Computed values

Al2SeS [P-6m2] by PBE+D3(BJ) => lattice parameter a 3.639 Å, length of lattice vector c 16.07 Å
Ga2In2PSb3 [#160], sulfur dopant on an antimony site (next to 4 Ga), 16.7% S doping by GGA-PBEsol => lattice parameter a 4.352 Å, length of lattice vector c 41.44 Å, average distance from the dopant site to its 4 nearest neighbors 2.494 Å, ΔV/V (per-atom volumes) -2.926 %
GaBSb2 [#160] by GGA-PBEsol => lattice parameter a 3.994 Å, length of lattice vector c 19.98 Å, mass density 5.850 g/cm³, mean nearest-neighbor separation 2.376 Å, minimum nearest-neighbour distance 2.279 Å
Sn2GeHfO8 [#47] by r²SCAN => lattice parameter a 3.133 Å, b-axis lattice constant 6.614 Å, length of lattice vector c 6.691 Å, mass density 7.385 g/cm³, mean nearest-neighbor separation 1.995 Å, average nearest-neighbor distance around Hf (CN = 6) 2.062 Å
AlCuNi [#156] by GGA-PBEsol => lattice parameter a 2.664 Å, length of lattice vector c 11.68 Å, mass density 6.904 g/cm³, mean nearest-neighbor separation 2.458 Å, minimum nearest-neighbour distance 2.422 Å
TaNb3C2N2 [Pm], B substituting for C (next to 4 Nb and 2 Ta), 25% B by GGA-PBEsol => lattice parameter a 5.194 Å, b-axis lattice constant 2.987 Å, length of lattice vector c 5.721 Å, average distance from the dopant site to its 6 nearest neighbors 2.260 Å, ΔV/V (per-atom volumes) 1.366 %
ordered Mg0.25Zn0.75S [#6] by GGA-PBEsol => lattice parameter a 6.279 Å, b-axis lattice constant 3.833 Å, length of lattice vector c 6.662 Å
4Hc-tantalum(IV) selenide, phosphorus dopant on a selenium site (site 2 of 4), 1 out of 24 by PBE+D3(BJ) => lattice parameter a 3.426 Å, length of lattice vector c 24.58 Å, average distance from the dopant site to its 3 nearest neighbors 2.462 Å, ΔV/V (per-atom volumes) -0.935 %
TaNbO5 [P2/m], N substituting for O (site 6 of 6), 5% N by DFT-LDA => lattice parameter a 5.739 Å, b-axis lattice constant 3.551 Å, length of lattice vector c 11.65 Å, average distance from the dopant site to its 2 nearest neighbors 1.947 Å, ΔV/V (per-atom volumes) 3.222 %
ordered Ge0.0625Si0.9375 [#156], phosphorus dopant on a silicon site (site 1 of 15), 1 out of 45 by GGA-PBEsol => lattice parameter a 3.842 Å, length of lattice vector c 25.25 Å, average distance from the dopant site to its 4 nearest neighbors 2.335 Å, ΔV/V (per-atom volumes) -0.405 %
Ni3CoO4 [#65], iron dopant on a cobalt site, 1 out of 4 by GGA-PBE => lattice parameter a 6.015 Å, b-axis lattice constant 8.499 Å, length of lattice vector c 2.980 Å, average distance from the dopant site to its 6 nearest neighbors 2.112 Å, ΔV/V (per-atom volumes) 0.273 %
Hf2Mo2C3 [R3m], Fe substituting for Mo (3-fold site), 1 in 8 by GGA-PBEsol => lattice parameter a 3.119 Å, length of lattice vector c 30.09 Å, average distance from the dopant site to its 3 nearest neighbors 1.980 Å, ΔV/V (per-atom volumes) -1.301 %
ordered In0.25Al0.75N [#156] by GGA-PBEsol => lattice parameter a 3.211 Å, length of lattice vector c 10.47 Å
Sn2GeSiO8 [C2], Al substituting for Sn, 1 in 4 by GGA-PBEsol => lattice parameter a 7.232 Å, b-axis lattice constant 7.309 Å, length of lattice vector c 7.466 Å, average distance from the dopant site to its 4 nearest neighbors 1.754 Å, ΔV/V (per-atom volumes) 4.109 %
ordered Ge0.5Si2.5N4 [#166], cerium dopant on a silicon site (4-fold site), 1 out of 20 by GGA-PBE => lattice parameter a 5.624 Å, length of lattice vector c 13.87 Å, average distance from the dopant site to its 4 nearest neighbors 2.125 Å, ΔV/V (per-atom volumes) 3.636 %
NiAs-type SnPt by GGA-PBEsol => lattice parameter a 4.123 Å, length of lattice vector c 5.441 Å, mass density 13.01 g/cm³, mean nearest-neighbor separation 2.731 Å, minimum nearest-neighbour distance 2.720 Å; vs experimental value: a = 4.1, c = 5.43 Å (NiAs type), density = 13.18 g/cm³ (niggliite, nickeline group)
GeSi5 [P-3m1], C substituting for Ge, 1 in 6 by GGA-PBE => lattice parameter a 3.855 Å, length of lattice vector c 18.86 Å, average distance from the dopant site to its 4 nearest neighbors 2.011 Å, ΔV/V (per-atom volumes) -3.762 %
FeB-type titanium monosilicide [#62] by DFT-LDA => lattice parameter a 6.407 Å, b-axis lattice constant 3.597 Å, length of lattice vector c 4.931 Å; vs experimental value: a = 6.55, b = 3.64, c = 4.99 Å (published cell of synthetic TiSi, on the paper's own axes)
CdMgSc6C2 [#225] by GGA-PBEsol => lattice parameter a 9.090 Å
TiSn3O8 [C222], Sb substituting for Sn (site 2 of 2), 11.1% Sb by GGA-PBE => lattice parameter a 5.623 Å, b-axis lattice constant 10.42 Å, length of lattice vector c 5.629 Å, average distance from the dopant site to its 6 nearest neighbors 2.074 Å, ΔV/V (per-atom volumes) 0.942 %
Sb2SeTe2 [#160] by PBE+D3(BJ) => lattice parameter a 4.193 Å, length of lattice vector c 29.09 Å
rock-salt PbTe [Fm-3m] by GGA-PBE => lattice parameter a 6.568 Å, mass density 7.847 g/cm³, mean nearest-neighbor separation 3.284 Å, minimum nearest-neighbour distance 3.284 Å; vs experimental value: a = 6.461 Å (single crystal, undoped), density = 8.16 g/cm³ (altaite, 293 K)
GeSi2O6 [#5], aluminum dopant on a silicon site, 12.5% Al doping by GGA-PBE => lattice parameter a 8.860 Å, b-axis lattice constant 5.062 Å, length of lattice vector c 5.595 Å, average distance from the dopant site to its 4 nearest neighbors 1.749 Å, ΔV/V (per-atom volumes) 2.076 %
FeMnLi2O4 [#25], magnesium dopant on a lithium site (site 2 of 2), 12.5% Mg doping by GGA-PBEsol => lattice parameter a 2.838 Å, b-axis lattice constant 4.163 Å, length of lattice vector c 5.828 Å, average distance from the dopant site to its 6 nearest neighbors 2.046 Å, ΔV/V (per-atom volumes) 5.480 %
NiCoMo2 [#47] by GGA-PBE => lattice parameter a 2.641 Å, b-axis lattice constant 3.745 Å, length of lattice vector c 5.280 Å, mass density 9.843 g/cm³, mean nearest-neighbor separation 2.621 Å, minimum nearest-neighbour distance 2.603 Å
Na2PtO3 [Fddd], Ga substituting for Pt, 1 in 4 by GGA-PBE => lattice parameter a 6.470 Å, b-axis lattice constant 9.064 Å, length of lattice vector c 18.89 Å, average distance from the dopant site to its 6 nearest neighbors 2.074 Å, ΔV/V (per-atom volumes) -0.713 %
lithium orthophosphate (Li3PO4) [#218] by GGA-PBEsol => lattice parameter a 5.331 Å
WTaN2 [#25] by r²SCAN => lattice parameter a 2.882 Å, b-axis lattice constant 2.905 Å, length of lattice vector c 5.027 Å
ordered CdS0.1Se0.9 [#1], iodine dopant on a selenium site (site 8 of 9), 1 out of 18 by GGA-PBEsol => lattice parameter a 4.308 Å, b-axis lattice constant 7.466 Å, length of lattice vector c 17.82 Å, average distance from the dopant site to its 4 nearest neighbors 2.972 Å, ΔV/V (per-atom volumes) 2.219 %
K3ClI2 [P-3m1], Te substituting for I, 1 in 8 by r²SCAN => lattice parameter a 4.777 Å, length of lattice vector c 12.07 Å, average distance from the dopant site to its 6 nearest neighbors 3.536 Å, ΔV/V (per-atom volumes) 0.116 %
InAl2As3 [C222], Ge substituting for As (next to 3 Al and 1 In), 1 in 12 by GGA-PBEsol => lattice parameter a 5.786 Å, b-axis lattice constant 17.59 Å, length of lattice vector c 5.799 Å, average distance from the dopant site to its 4 nearest neighbors 2.508 Å, ΔV/V (per-atom volumes) 0.380 %
NiPtFe2 [#123] by GGA-PBEsol => lattice parameter a 3.636 Å, length of lattice vector c 3.674 Å